Simulation summary

1. CsMnBr3 (cesium manganese bromide) (P6_3/mmc), -1% biaxial strain parallel to (0001): PBEsol+U (remark: not the ground state) maximum spin magnetic moment on a single atom 4.637 Bohr magnetons, strain energy per atom 0.733 meV atom⁻¹, ⟨σ∥⟩ (tension positive) -0.375 GPa; vs lab value: unstrained CsMnBr3 (CsNiCl3 type, P63/mmc): ordered moment 3.5 μB (for Mn, 4.5 K)
2. A-gadolinia, +1.8% shear, axes [11-20] and [1-100]: DFT (PBEsol) magnetic moment 2.80 μB per atom
3. K3SeO4F (I4/mcm): SevenNet-0 (machine-learned potential) cell volume per atom 18.1 Å³/atom
4. PbSi5CGe5 (P3m1): DFT (r2SCAN) theoretical band gap 0.00 eV
5. LaNiPd3In (R3m): PET-OMat-S (machine-learned potential) (remark: without LO-TO splitting) highest Γ-point phonon frequency 246 1/cm
6. SnBr2I2 (C2/c), at 2 GPa: r2SCAN0 theoretical direct gap Eg,dir 3.733 eV
7. Hg3Bi2S2Cl8 (C2/m), +0.8% biaxial strain parallel to (100): r2SCAN+D3(BJ) theoretical direct gap Eg,dir 3.461 eV; vs lab value: unstrained Hg3Bi2S2Cl8 (C2/m): band gap 3.26 eV (optical measurement)
8. ZrMo2SiC4 (P3m1): DFT (PBEsol) theoretical band gap 0.00 eV
9. Li3PO4 (P-43m): DFT (PBEsol) onset energy of strong light absorption (abs. coeff. 10/μm) 6.832 eV, reflectivity at 589 nm 6.233 %, index of refraction n for 589 nm light 1.665, extinction coefficient k at 589 nm 0.000, index of refraction n for 193 nm light 2.010, extinction coefficient k at 193 nm 0.019; vs lab value: Li3PO4 (lithiophosphate, Pmn21): refractive index 1.557 (at 589 nm, middle principal value)
10. fluorite-type PtSn2: hybrid DFT (HSE06) theoretical band gap 0.00 eV
11. MnGe (manganese monogermanide) (P2_13), [001] axis strained uniaxially by +1.5%: MACE-MPA-0 (machine-learned potential) cell volume per atom 13.6 Å³/atom
12. C2H5O3Re (P21/c), at 1.5 GPa: SCAN (remark: doubtful) mh* (harmonic average over directions) 6.016 mₑ
13. Ti4B3C (Pm-3m), at the lattice parameters of Hf4B3C: DFT (r2SCAN) mean distance to the closest neighbouring atom 2.386 angstrom, avg. NN distance at the Ti site (6 neighbors) 2.386 angstrom
14. Sr2GaTe4 (P2_1/m): GAM (remark: doubtful: it includes the strain energy of another functional's geometry) formation energy per atom -0.78 eV per atom
15. Sr4In2P (I4_1/amd): DFT (r2SCAN) cell volume per atom 37.5 Å³/atom
16. BiAs3Se6 (P2_1/m), -0.75% biaxial strain parallel to (001): hybrid DFT (HSE06) theoretical band gap 0.98 eV
17. Cs2FeBrF6 (I4/mmm), opposite spins on successive (110) layers: DFT (PBEsol) magnetic moment 0.00 μB per atom
18. Ni3PdPt4Ga4 (Cm), on the lattice of Ni3PdPt4Sn4: DFT (PBEsol) electronic DOS in a window of about ±0.4 eV centered on the Fermi energy 0.744 states/eV per atom
19. RuPb2 (P4/mmm): hybrid DFT (HSE06) (remark: doubtful: it includes the strain energy of another functional's geometry) formation energy per atom 0.21 eV per atom
20. quartz-type germania, [0001] axis strained uniaxially by -3%: hybrid DFT (HSE06) unit-cell parameter a 5.108 angstrom, c-axis lattice parameter 5.524 angstrom, calculated density 4.176 g/cm³, mean distance to the closest neighbouring atom 1.734 angstrom, shortest bond length from O to its first coordination sphere 1.734 angstrom, distance from oxygen to the furthest atom in its first coordination sphere 1.739 angstrom; vs lab value: unstrained GeO2 (α-quartz type, P3121): a = 4.987, c = 5.652 Å (299 K), density 4.2797 g/cm³ (299 K, X-ray density)
21. IrRhGe4 (P4/mmm): RPA@r2SCAN formation energy per atom -0.18 eV per atom
22. CrCoPt6 (P4mm): hybrid DFT (HSE06) electronic DOS in a window of about ±0.4 eV centered on the Fermi energy 0.595 states/eV per atom, maximum spin magnetic moment on a single atom 3.462 Bohr magnetons
23. YGe2 (P6/mmm), at the lattice parameters of YSi2: SCAN electronic DOS in a window of about ±0.2 eV centered on the Fermi energy 0.527 states/eV per atom, average band velocity magnitude at EF 7.430 10⁵ m/s
24. Zn2SiO4-V (Imma): PET-OMAD-S (machine-learned potential) cell volume per atom 9.9 Å³/atom; vs lab value: volume 9.90 Å³/atom (diffraction)
25. zircon-type lutetium orthovanadate (I4_1/amd), -3% biaxial strain parallel to (001): DFT (r2SCAN) conduction-band effective mass 1.16 mₑ
26. MoAlF6 (Fm-3m): Hartree-Fock magnetic moment 0.38 μB per atom
27. BaCa2Pb (Cmcm): DFT (r2SCAN) calculated density 4.336 g/cm³, mean distance to the closest neighbouring atom 3.390 angstrom, unit-cell parameter a 5.230 angstrom, unit-cell parameter b 13.65 angstrom, c-axis lattice parameter 9.116 angstrom, avg. NN distance at the Pb site (6 neighbors) 3.289 angstrom
28. PF3 (phosphorus trifluoride) (Ama2): GW (G0W0 from HSE06) onset energy of strong light absorption (abs. coeff. 10/μm) 10.94 eV, reflectivity at 589 nm 2.153 %, index of refraction n for 589 nm light 1.344, extinction coefficient k at 589 nm 0.000, index of refraction n for 193 nm light 1.399, extinction coefficient k at 193 nm 0.000
29. VPbGe (P3112): PET-OMat-S (machine-learned potential) (remark: without LO-TO splitting) highest Γ-point phonon frequency 220 1/cm
30. Cu2CdSiSe4 (I-42m), at the lattice parameters of Cu2CdGeSe4: PBE0 theoretical band gap 2.06 eV
31. ScMnS3 (Pnma): DFT (r2SCAN) magnetic moment 0.80 μB per atom
32. RbIrBiO6 (P312): hybrid DFT (HSE06) maximum spin magnetic moment on a single atom 1.459 Bohr magnetons